DFT results

BaSrZrTiO6 in Pmm2
functional: DFT (PBEsol)
mean nearest-neighbour (NN) distance of zirconium for a coordination number of 6: 2.068 Å

Nb2As3P, (010)-oriented film, ≈8-Å-thick layer with the outermost As substituted by Sb, indices in the ordered crystal's lattice basis
functional: DFT (PBEsol)
density of states within about 0.2 eV of the Fermi energy: 0.553 states/eV per atom

B2NP(11-20) surface in P3m1, 5.8 Å thick layer
functional: r2SCAN meta-GGA
electron affinity: 4.3 eV

alpha-quartz SiO2(0001) surface, 9.2 Å thick layer
functional: MACE-MPA-0 (machine-learned potential)
surface formation energy: 2.2 J m⁻²
experiment: SiO2 (quartz, P3121): mean surface energy = 0.78 J/m² (powder)

GeSi2C2Sn(100) surface in I-4m2, 3.5 Å thick layer
functional: DFT (PBE)
surface formation energy: 0.8 J m⁻²

Ti3CN2 in P-3m1
functional: LAK
density of states within about 0.4 eV of the Fermi energy: 0.368 states/eV per atom

Co, (111)-oriented film, roughly 14 Å in thickness, outermost Co sites occupied by Ni
functional: DFT (PBE)
density of states within about 0.2 eV of the Fermi energy: 1.247 states/eV per atom
spin polarisation of the electronic states near the Fermi level: -74.94 %
maximum site-projected spin moment: 1.706 μ_B

Si5Ge3Sn2 in R3m
functional: DFT (PBEsol)
density of states within about 0.4 eV of the Fermi energy: 0.076 states/eV per atom

V2AlO4 in I4_1/amd, neutral aluminum-on-vanadium antisite, 28 atoms per supercell, pure elements as reference
functional: DFT (PBE)
E_f: -1.4 eV

GeSiO4 in P-42_1m
functional: SevenNet-l3i5 (machine-learned potential)
mean atomic volume: 9 Å^3/atom

Mn2GaAl(110) surface in Pmmm, 8.7 Å thick layer
functional: DFT (PBE)
vacuum work function: 4.6 eV

GeBi2Sb2Te7 in P-3m1, iodine atom occupying a tellurium lattice site (next to 3 Ge and 3 Sb), 1/21 substitution
functional: rev-vdW-DF2
lattice parameter a: 4.390 Å
c: 23.66 Å
mean distance between the dopant and its 6 nearest neighbours: 3.262 Å
change in cell volume per atom: 1.214 %

TaSi2(001) surface in I4/mmm, 8.2 Å thick layer
functional: BLYP
vacuum work function: 3.8 eV
experiment: TaSi2 (P6222): work function = 4.71 eV (298 K)

Ag2Ni3Sn2(001) surface in C2/m, 14.9 Å thick layer
functional: DFT (PBEsol)
surface formation energy: 1.2 J m⁻²

TiSi(010) surface in Cmmm, 6.2 Å thick layer
functional: PET-OMat-S (machine-learned potential)
surface formation energy: 1.0 J m⁻²

In6PAs5 in P2
functional: DFT (PBEsol)
calculated ε(lowest unoccupied) − ε(highest occupied): 0.000 eV

Bi2ScSbSe2Te4 in Pm, nanosheet, 2 ML
functional: DFT-LDA
remark: doubtful
electron affinity: 4.5 eV

ScHfSi in P63/mmc, (11-20) surface, 9.3 Å film
functional: DFT (PBEsol)
surface formation energy: 1.5 J m⁻²

LiPd7 in Fm-3m, neutral Li vacancy, 32-atom cell, Pd-rich
functional: DFT (PBEsol)
E_f: 1.2 eV

Nb2WMo2 in R-3m
functional: PET-MAD-S 1.6 (machine-learned potential)
formation enthalpy: 0.0 eV per atom

SnSi5(010) surface in Imm2, 17.8 Å film with H-terminated surfaces
functional: HSE06@PBE
calculated Eg: 1.1 eV

PdNiSi2 in P21, (100) surface, 4.5 Å film
functional: DFT (PBE)
remark: doubtful: it includes the strain energy of another functional's geometry
surface formation energy: 0.7 J m⁻²

MgInAlO4 in Imma
functional: DFT (PBEsol)
lattice parameter a: 5.926 Å
unit-cell parameter b: 6.129 Å
c: 8.615 Å

Ge5Si in Cm, In substituting for Ge (next to 2 Ge and 2 Si), under +1% of biaxial strain in the (001) plane, 1 in 25
functional: SevenNet-0 (machine-learned potential)
ΔE_sub: 0.6 eV

delta′-Ti2N, neutral nitrogen vacancy defect, supercell size: 30 atoms
functional: DFT (PBEsol)
average outward breathing displacement of the defect's nearest neighbours: 0.021 Å
largest displacement of a host atom: 0.074 Å

In3GaTe4 in Pm, sheet, 2 layers
functional: PBE+D3(BJ)
calculated Eg: 0.9 eV

PtAuSn8(100) surface in C222, 12.9 Å thick layer
functional: optB86b-vdW
remark: doubtful: it includes the strain energy of another functional's geometry
surface formation energy: 0.8 J m⁻²

Cd4H5F3 in P-43m
functional: DFT (PBE)
hole effective mass (harmonic mean over directions): 0.447 m₀

Mg3Au in P6_3/mmc
functional: SevenNet-l3i5 (machine-learned potential)
mean atomic volume: 21 Å^3/atom
experiment: volume = 19.72 Å³/atom (diffraction)

3R-WS2 in R3m, sheet, 4 layers
functional: HSE03
calculated Eg: 1.4 eV
experiment: WS2 (R3m): optical gap = 2.02 eV (film, 1 layer, photoluminescence band centre)

rock-salt LuN(001) surface, 11.8 Å thick layer
functional: DFT-LDA
remark: doubtful: it includes the strain energy of another functional's geometry
surface formation energy: 1.5 J m⁻²

Al12As9SbP2 in Pm, neutral As vacancy (site 1 of 6), 24-atom cell
functional: LAK
maximum site-projected spin moment: 0.104 μ_B